r2SCAN meta-GGA run on magnesium palladium fluoride (MgPdF₆) [R3̄] finished: mean atomic volume = 12.0 A^3/atom [lab value: volume 12.06 Å³/atom (diffraction)]
HSE06 hybrid DFT run on fourfold vacancy beside Al in polar HfO2 at Δμ(O) = −1 eV finished: E_rel (first electron) = 1.29 eV, correlation energy (U) = 0.208 eV
DFT (PBE) run on Pt2Au [Fd-3m] finished: mean atomic volume = 17.4 A^3/atom
LDA (charged gate) run on H|Si2|H at +0.7% strain with 8.5×10¹² electrons per cm² finished: Stark shift ΔEg = -5 meV, gate voltage = 1.37 V, capacitive equivalent thickness = 1.70 nm